{"formula": "Lu2O2IBr", "sg": "R-3m", "xc": "rev-vdW-DF2", "cell volume per atom [Å3/atom]": 21.1}
{"formula": "NbOBr2", "sg": "P-1", "xc": "rev-vdW-DF2", "cell volume per atom [Å3/atom]": 23.0}
{"formula": "Li3PdHF2", "sg": "P4mm, #99", "xc": "r²SCAN", "cell volume per atom [Å3/atom]": 9.2}
{"formula": "Pd2Cu3Hg4In", "sg": "P4/mmm, #123", "xc": "PBEsol", "cell volume per atom [Å3/atom]": 16.3}
{"formula": "HgTa2S4", "sg": "R-3m, #166", "xc": "r²SCAN", "cell volume per atom [Å3/atom]": 21.8}
{"formula": "MgSnP2", "sg": "I-42d, #122", "xc": "r2SCAN+rVV10", "cell volume per atom [Å3/atom]": 24.8}
{"formula": "NaTiO(AsO4)", "sg": "Pna21", "xc": "r²SCAN", "cell volume per atom [Å3/atom]": 13.8}
{"formula": "Sc2Se3 (scandium(III) selenide)", "sg": "C2/m, #12", "xc": "r²SCAN", "cell volume per atom [Å3/atom]": 24.2}
{"formula": "Th2N2ClF", "sg": "R3m, #160", "xc": "r²SCAN", "cell volume per atom [Å3/atom]": 18.9}
{"formula": "LiMg2Sn2", "sg": "P-3m1, #164", "xc": "r²SCAN", "cell volume per atom [Å3/atom]": 24.8}
{"formula": "Pr2Ni5B4", "sg": "C2/m, #12", "xc": "r²SCAN", "cell volume per atom [Å3/atom]": 12.4}
{"formula": "LiSrH2Cl", "sg": "P4mm, #99", "xc": "r²SCAN", "cell volume per atom [Å3/atom]": 17.6}
{"formula": "CaTaO2N", "sg": "Cc", "xc": "r²SCAN", "cell volume per atom [Å3/atom]": 12.5}
{"formula": "CaP2O6", "sg": "I41cd", "case": "no spin", "xc": "r²SCAN", "cell volume per atom [Å3/atom]": 14.4, "experimental value": "CaP2O6 (Cc): volume = 13.07 Å³/atom (296 K, diffraction)"}
{"formula": "L12 LiAu3", "xc": "r²SCAN", "cell volume per atom [Å3/atom]": 16.3, "experimental value": "volume = 15.68 Å³/atom (diffraction)"}
{"formula": "TlBrF4", "sg": "I4/mcm, #140", "xc": "r2SCAN+rVV10", "cell volume per atom [Å3/atom]": 18.6}
{"formula": "LiNiSb2", "sg": "P-3m1", "xc": "r²SCAN", "cell volume per atom [Å3/atom]": 20.1}
{"formula": "NaLi2Zn3Sb3", "sg": "P3m1, #156", "xc": "r²SCAN", "cell volume per atom [Å3/atom]": 21.3}
{"formula": "MAX-phase Hf2SnN", "xc": "PBEsol", "cell volume per atom [Å3/atom]": 16.3}
{"formula": "Ag2VO4", "sg": "I-42m, #121", "xc": "r2SCAN+rVV10", "cell volume per atom [Å3/atom]": 14.2}
{"formula": "XeIBr", "sg": "P21/c, #14", "xc": "r²SCAN", "cell volume per atom [Å3/atom]": 52.3}
{"formula": "KWB3O8", "sg": "P1, #1", "xc": "r²SCAN", "cell volume per atom [Å3/atom]": 14.5}
{"formula": "Hg2SnSe4", "sg": "I-42m, #121", "xc": "HSE06", "cell volume per atom [Å3/atom]": 30.3, "experimental value": "Hg2SnSe4 (I-4): volume = 27.55 Å³/atom (diffraction)"}
{"formula": "BaSiO3 (barium metasilicate)", "sg": "Cmc21, #36", "xc": "r²SCAN", "cell volume per atom [Å3/atom]": 16.1}